First-principles data

We ran r²SCAN on LaLuH4 [P4/nmm] (2 + 2 superlattice) and found that its volume is 12.6 Å³ per atom. We ran r²SCAN on Cu3Au3As2 [Fmmm] and found that its volume is 26.1 Å³ per atom. When ordered Hg0.75Zn0.25Se [R3m] (biaxially strained by +2% in the (11-20) plane) is calculated with GGA-PBEsol, the volume is 27.7 Å³ per atom. We ran LDA on CaMg2As2 [P-3m1] and found that its volume is 22.4 Å³ per atom. Experiment gives it a volume of 23.26 Å³/atom (diffraction).